At the PBE+U level, orthorhombic Na2MgCoF7 (space group Imma) shows a max. atomic spin moment m_s of 3.280 μ_B.
According to LDA, orthorhombic MnFeNi2 (space group Imm2) has a net spin moment of 0.0 μB per atom.
At the LDA level, cubic La2NiMnS6 (space group Fm-3m) shows a net spin moment of 0.3 μB per atom.
At the PBEsol level, a sheet of Mo3Nb2VS12 (in-plane strain: -3%, biaxial) shows an average DOS within approximately ±0.2 eV of the Fermi level of 0.585 states/eV per atom.
At the r²SCAN+rVV10 level, monoclinic CoPd3Si4 (space group Pm) ((001) in-plane biaxial strain of +2.4%) (remark: doubtful: it includes the strain energy of another functional's geometry) shows an elastic strain energy of 11.52 meV per atom.
According to PET-OMat-S (machine-learned potential), FeB-type HfSi ((100) in-plane biaxial strain of +2.4%) has a volume per atom of 18 Å3/atom. When unstrained HfSi (Pnma) is measured, the volume is 16.97 Å³/atom (diffraction).
According to PBEsol, orthorhombic TlAlPAs (space group Pmm2) (at the lattice parameters of InAlPAs) (remark: without LO-TO splitting) has a highest-frequency Γ mode without LO–TO splitting of 420 cm^-1.
At the LDA level, hexagonal ordered In0.5Ga0.5S (space group P6_3mc) shows a CBM effective mass of 0.14 m₀.
According to r²SCAN+D3(BJ), In8TeS3Se4 (space group P3m1) (+1% uniaxial strain along [1-100]) has a ⟨ε_⊥⟩ of -0.274 %.
At the PBE level, MnCoPdNi (space group Pmm2) (+1% biaxial strain in the (010) plane) shows a volume per atom of 13 Å3/atom.
At the PBEsol level, trigonal Pt6GeSi2 (space group P31m) shows a volume per atom of 15 Å3/atom.
At the PBEsol level, alpha-Na2IrO3 shows a net spin moment of 0.2 μB per atom.
At the r2SCAN level, WS2 (space group P42/mnm) shows an average DOS within approximately ±0.2 eV of the Fermi level of 0.504 states/eV per atom.
According to r2SCAN, orthorhombic ordered In0.2Ga0.6Al0.2Sb (space group Imm2) ((001) in-plane biaxial strain of +2.4%) has a calculated E_g of 0.0 eV.
At the HSEsol level, tetragonal BaPb2Sn3O9 (space group P4/mmm) shows a calculated lowest direct band-gap energy E_dir of 2.692 eV.
At the PBEsol level, TaC (space group P3m1) (at 8 GPa) shows an average DOS within approximately ±0.4 eV of the Fermi level of 0.395 states/eV per atom.
According to PBEsol, hcp Co ((0001) in-plane biaxial strain of +1.6%) has a net spin moment of 1.6 μB per atom. Experiment gives unstrained Co (P63/mmc) a saturation moment per atom of 1.751 μB.
At the PBE level, rhombohedral CrFe3O6 (space group R3) ((0001) in-plane biaxial strain of +2%) shows a length of lattice vector a of 5.118 Å, a length of lattice vector c of 13.56 Å, a crystal density of 5.110 g cm⁻³, an average nearest-neighbor distance of 1.954 Å, a shortest bond length from Cr to its first coordination sphere of 1.952 Å and a largest Cr–ligand distance in the first coordination shell of 2.016 Å.
At the EAM (force field) level, monoclinic TaWMo2 (space group P2/m) ((001) in-plane biaxial strain of -1%) shows a volume per atom of 16 Å3/atom.
At the PBE level, CoCuGa3 (space group P3m1) (on the lattice of CoCuAl3) shows an average DOS within approximately ±0.2 eV of the Fermi level of 0.294 states/eV per atom, a Drude plasma energy ħω_p averaged over directions of 4.666 eV, a basal-plane Drude plasma energy ħω_p of 5.110 eV, a Drude plasma energy ħω_p along the c axis of 3.618 eV, a direction-averaged ρλ of 15.51 10⁻¹⁶ Ω m² and an in-plane ρλ product of 13.05 10⁻¹⁶ Ω m².
At the PBE+D3(BJ) level, rhombohedral PbMnI4 (space group R-3m) (+1% biaxial strain parallel to (0001), zero out-of-plane strain) shows a max. atomic spin moment m_s of 4.484 μ_B, an elastic strain energy of 1.051 meV per atom and an average in-plane normal stress (+ tensile, − compressive) of 0.452 GPa.
According to TPSS, monoclinic MgAlSe2I (space group P2/m) (remark: without LO-TO splitting) has a highest-frequency Γ mode without LO–TO splitting of 371 cm^-1.
At the rSCAN level, wurtzite AlAs (space group P63mc) shows an energy difference ΔE with respect to the zincblende phase of 6.49 meV per atom.
At the rev-vdW-DF2 level, trigonal ScGe2SbTe5 (space group P3m1) (+1% biaxial strain parallel to (0001), zero out-of-plane strain) shows a calculated lowest direct band-gap energy E_dir of 0.453 eV.
According to PBEsol, Nb4AsP3 (space group Pmm2) has a length of lattice vector a of 3.339 Å, a unit-cell parameter b of 3.357 Å, a length of lattice vector c of 11.37 Å, a crystal density of 7.029 g cm⁻³ and an average nearest-neighbor distance of 2.528 Å.
According to HSE06, trigonal VPtSSe3 (space group P3m1) (+1.5% [1-100]/[0001] shear strain) has a calculated E_g of 0.0 eV.
According to PBE, hexagonal LuNbSe4 (space group P-6m2) ((0001) in-plane biaxial strain of +0.5%) has an average DOS within approximately ±0.2 eV of the Fermi level of 1.085 states/eV per atom.
At the rigid-ion Morse (force field) level, cuprite Cu2O (+1.5% axial strain along [001] at fixed cross-section) shows an elastic strain energy of 0.946 meV per atom and a uniaxial stress (tension positive) of 1.541 GPa.
According to PBE, Mn5Ga3B (space group P63/mcm) has a net spin moment of 1.3 μB per atom.
At the PBEsol level, HfTiVN3 (space group I4mm) shows an average DOS within approximately ±0.2 eV of the Fermi level of 0.517 states/eV per atom.
At the BLYP level, TiSn3S4Se4 (space group Cm) (+3% uniaxial strain along [100]) (remark: doubtful: the gap is so narrow that the bands may be crossed or inverted) shows a calculated E_g of 0.1 eV.
At the PBE level, trigonal ZrNb3Si2C6 (space group P3m1) shows a calculated E_g of 0.0 eV.